We ran PET-OMat-S (machine-learned potential) on NbMoCr2N2 (space group P4mm) and found that its volume is 11.0 Å³ per atom.

We ran vdW-DF-cx on ordered PbS0.25Se0.75 (space group Pmm2) (remark: doubtful) and found that its volume is 28.6 Å³ per atom.

We ran GGA-PBEsol on WP2 (space group C2/m) (+2% uniaxial strain along [001]) and found that its maximum first-shell bond length around phosphorus is 2.799 angstrom and its ⟨ε⊥⟩ is -0.576 %.

We ran MACE-MPA-0 (machine-learned potential) on ordered Hf0.5Ti0.5NbC2 (space group C2/m) and found that its volume is 11.4 Å³ per atom.

When YTiO3 (space group R-3c) is calculated with GGA-PBEsol, the volume is 11.3 Å³ per atom. Measurements on YTiO3 (Pnma) find a volume of 11.55 Å³/atom (293 K, diffraction).

When Al3B5N8 (space group Cm) (+2% uniaxial strain along [100], other dimensions held) is calculated with r²SCAN, the average nearest-neighbor distance is 1.647 angstrom, the minimum first-shell coordination distance d_min of B is 1.571 angstrom and the maximum first-shell bond length around boron is 1.769 angstrom.

We ran MACE-MPA-0 (machine-learned potential) on Ga6N5As (space group P3m1) and found that its volume is 13.1 Å³ per atom.

When TiC (space group Fm-3m) (on the lattice of TiN) is calculated with DFT-LDA, the ν_VRH is 0.236, the longitudinal sound speed in the polycrystalline material is 11.08 km/s, the polycrystalline transverse sound velocity is 6.512 km/s and the elastic Debye temperature θD is 1027 K. Measurements on unstrained TiC (Fm-3m) find a longitudinal speed of sound of 10.03 km/s (298 K), a transverse speed of sound of 6.1 km/s (ceramic, 96% dense, pulse-echo ultrasonic) and a Debye temperature of 923 K. Measurements on unstrained TiC (face centered cubic, Fm-3m) find a Poisson's ratio of 0.19.

When ordered In0.5Ga0.5As (space group Cm) (+2.4% uniaxial strain along [100]) is calculated with GGA-PBE, the calculated bandgap energy is 0.00 eV. Experiment gives unstrained In0.5Ga0.5As (alloy, F-43m) a band gap of 0.81 eV.

When CaPbHfTiO6 (space group Pm) (at 6 GPa) is calculated with r²SCAN (remark: doubtful: the cells may differ in a second way, such as a distortion that only some of them made, so their differences needn't come from the stated change), the volume is 12.5 Å³ per atom.

We ran GGA-PBE on BaPbZr2O6 (space group I-42m) and found that its harmonic average of the effective mass of holes over crystal directions is 1.175 m_e.

We ran GGA-PBEsol on CrNiAs (space group P-62m) (-3.6% biaxial strain in the (0001) plane, other dimensions held) and found that its net magnetic moment μ is 0.82 Bohr magnetons per atom. Measurements on unstrained CrNiAs (P-62m) find a saturation moment per atom of 0.3713 μB (powder, 4.2 K, SQUID magnetometry).

When Ni2NCl (space group P-4m2) is calculated with PET-OMat-S (machine-learned potential), the bulk modulus B is 78 GPa.

When Pb6SSe3Te2 (space group Pm) (-3% uniaxial strain along [001]) is calculated with PET-OMat-S (machine-learned potential), the volume is 31.0 Å³ per atom.

When Pb2ZrTiO6 (space group P4/mmm) is calculated with MACE-MPA-0 (machine-learned potential), the volume is 13.8 Å³ per atom.

We ran r²SCAN on Hf2Ag (space group I4/mmm) and found that its DOS within ~0.2 eV of EF is 0.359 states/eV per atom and its Fermi velocity averaged over the Fermi surface is 4.984 10⁵ m/s.

When SiO2 (space group P6222) (+0.5% uniaxial strain along [0001]) is calculated with r²SCAN, the ⟨ε⊥⟩ is -0.207 %.

When AlCl3 (space group C2/m) is calculated with HSE06@PBE, the calculated minimum direct band gap is 6.681 eV.

We ran GGA-PBEsol on cubic BaSnO3 (space group Pm-3m) (+1% uniaxial strain along [001]) and found that its strain-induced change in total energy is 0.937 meV atom⁻¹ and its uniaxial stress (tension positive) is 2.339 GPa.

When Ta3VSe10 (space group Amm2) is calculated with r²SCAN, the E_form is -0.45 eV/atom.

When Ce2BiO2 (space group I4/mmm) is calculated with GGA-PBEsol, the volume is 20.2 Å³ per atom. In the lab, it shows a volume of 22.35 Å³/atom (diffraction).

When a free-standing 2D crystal of ordered Ge0.5Sn0.5Se2 (on the lattice of ZrSnSe4) is calculated with revPBE, the calculated minimum direct band gap is 0.633 eV.

When tetragonal Mo5Si3 (space group I4/mcm) is calculated with SCAN (remark: doubtful: it includes the strain energy of another functional's geometry), the E_form is -0.21 eV/atom. Experiment gives Mo5Si3 (I4/mcm) a formation enthalpy of -67 kcal/mol (T1 tetragonal).

When CuInO3 (space group R3m) (-2.4% uniaxial strain along [0001]) is calculated with GGA-PBEsol, the DOS within ~0.2 eV of EF is 0.335 states/eV per atom, the strain-induced change in total energy is 3.274 meV atom⁻¹ and the uniaxial stress (tension positive) is -4.061 GPa.

When a free-standing 2D crystal of SnCuO2 is calculated with DFT-LDA, the calculated bandgap energy is 0.00 eV.

When Sc2YInN4 (space group Pmm2) is calculated with GGA-PBEsol, the E_form is -1.43 eV/atom.

When WPt3Si4 (space group Pm) is calculated with r²SCAN, the volume is 15.0 Å³ per atom.

When ordered Zn0.5Cd0.25Hg0.25Se (space group P-42m) is calculated with HSE06@PBE, the calculated minimum direct band gap is 1.127 eV.

We ran MACE-MPA-0+D3(BJ) (machine-learned potential) on YAlN2 (space group P-4m2) (remark: without LO-TO splitting) and found that its top zone-centre optical mode is 585 cm⁻¹.

We ran GGA-PBE on TiSiC2 (space group P3m1) (at 12 GPa) and found that its conduction-band effective mass is 0.90 m_e.

When tetragonal perovskite BaTiO3 (+2.4% biaxial strain in the (110) plane, other dimensions held) is calculated with GGA-PBEsol, the calculated bandgap energy is 1.73 eV. When unstrained BaTiO3 (perovskite, P4mm) is measured, the band gap is 3.3 eV (approximate).

When a free-standing 2D crystal of ordered Mo0.25W0.75S2 is calculated with GGA-PBE (remark: doubtful), the harmonic average of the effective mass of holes over crystal directions is 0.439 m_e.